Computed values

With a Pourbaix diagram (r2SCAN, with tabulated energies of ions and oxides), we obtain for TaW in Fd-3m, cubic (pH: 7) a ΔG<sub>pbx</sub> (pH 7, 1.23 V) of 8.99 eV/atom, a proportion of atoms other than O and H forming aqueous or gaseous species at 1.23 V and pH 7 of 46 % and a volume ratio of oxygen-containing solid products to the parent phase at pH 7 and 1.23 V of 1.6.